Task: estimate the PET-MAD-S 1.6 (machine-learned potential) result for Ba₃GeAlSn₂ (Imm2, #44) (remark: without LO-TO splitting).
Answer: top zone-centre optical mode 324 cm⁻¹

Q: What does PET-OMAD-S (machine-learned potential) give for W₄Al₃ (I4/mmm, #139) (remark: without LO-TO splitting)?
A: The top zone-centre optical mode is 364 cm⁻¹.

Task: estimate the PET-OMat-S (machine-learned potential) result for BaCu3InS4 (Ama2) (remark: without LO-TO splitting).
Answer: top zone-centre optical mode 323 cm⁻¹

Q: What does SevenNet-0 (machine-learned potential) give for Pd3AuIn5Sn3 (Cm) (remark: without LO-TO splitting)?
A: The top zone-centre optical mode is 138 cm⁻¹.

Q: What does LDA give for CsNa₂Bi (Fm-3m, #225) (remark: without LO-TO splitting)?
A: The top zone-centre optical mode is 128 cm⁻¹.

Q: What does PET-MAD-S 1.6 (machine-learned potential) give for WNb₂Pt (Amm2, #38) (remark: without LO-TO splitting)?
A: The top zone-centre optical mode is 222 cm⁻¹.

Q: What does MACE-MPA-0 (machine-learned potential) give for MgBi₂O₆ (Cmmm, #65) (remark: without LO-TO splitting)?
A: The top zone-centre optical mode is 616 cm⁻¹.

Task: estimate the MACE-MPA-0 (machine-learned potential) result for Co₂Cu₇Sn₃ (Imm2, #44) (remark: without LO-TO splitting).
Answer: top zone-centre optical mode 209 cm⁻¹

Task: estimate the rVV10 result for VTaCSe₂ (P3m1, #156) (remark: without LO-TO splitting).
Answer: top zone-centre optical mode 559 cm⁻¹

Task: estimate the GFN1-xTB (tight binding) result for Mo4S2Se5Te (P3m1) (remark: doubtful: it relaxed to a cell whose proportions differ from the given one's by over 8%; without LO-TO splitting).
Answer: top zone-centre optical mode 390 cm⁻¹

Q: What does PBEsol give for Fe₂CoNi (P4/mmm, #123) (remark: without LO-TO splitting)?
A: The top zone-centre optical mode is 261 cm⁻¹.

Task: estimate the BEEF-vdW result for Ag₃TlZrS₄ (P-43m, #215) (remark: without LO-TO splitting).
Answer: top zone-centre optical mode 364 cm⁻¹

Task: estimate the PBEsol result for MgIn2AlSn2 (Ibam) (remark: without LO-TO splitting).
Answer: top zone-centre optical mode 237 cm⁻¹

Task: estimate the PET-OMat-S (machine-learned potential) result for HfTiIr2Co2Ga2 (P-4m2) (remark: without LO-TO splitting).
Answer: top zone-centre optical mode 272 cm⁻¹

Q: What does MACE-MPA-0 (machine-learned potential) give for ordered In₀.₈Ga₀.₂As (R-3m, #166) (remark: without LO-TO splitting)?
A: The top zone-centre optical mode is 133 cm⁻¹.
Measurements on In0.8Ga0.2As (alloy, F-43m) find a highest zone-centre phonon of 250 cm⁻¹ (far-infrared reflectivity).

Q: What does HSE06+D3(BJ) give for BNH2 (P43212) (at 2 GPa) (remark: without LO-TO splitting)?
A: The top zone-centre optical mode is 3648 cm⁻¹.
Measurements on BNH2 (P43212) at ambient pressure find a highest zone-centre phonon of 3442 cm⁻¹ (105 K, ATR infrared spectroscopy).

Q: What does PET-MAD-S 1.6 (machine-learned potential) give for Sr₂SH₂ (I4/mmm, #139) (remark: without LO-TO splitting)?
A: The top zone-centre optical mode is 1005 cm⁻¹.

Task: estimate the PET-OMat-S (machine-learned potential) result for Fe₄Pd₄Pt₅ (I4/m, #87) (remark: without LO-TO splitting).
Answer: top zone-centre optical mode 218 cm⁻¹

Q: What does LDA give for half-Heusler NbIrGe (remark: without LO-TO splitting)?
A: The top zone-centre optical mode is 224 cm⁻¹.

Q: What does rVV10 give for C₁₈H₁₀O₂ (P2₁/c, #14) (remark: without LO-TO splitting)?
A: The top zone-centre optical mode is 3138 cm⁻¹.

Task: estimate the MACE-MPA-0 (machine-learned potential) result for ZrTaW₂C₄ (C2/m, #12) (remark: without LO-TO splitting).
Answer: top zone-centre optical mode 626 cm⁻¹

Q: What does PET-OMAD-S (machine-learned potential) give for BeZn₃S₃Se (P3m1, #156) (remark: without LO-TO splitting)?
A: The top zone-centre optical mode is 570 cm⁻¹.

Task: estimate the PBEsol result for Ga₂Si₂O₇ (C2/m, #12) (on the lattice of In2Si2O7) (remark: without LO-TO splitting).
Answer: top zone-centre optical mode 1093 cm⁻¹

Task: estimate the PBEsol result for MgNi6Ga (P4/mmm) (remark: without LO-TO splitting).
Answer: top zone-centre optical mode 354 cm⁻¹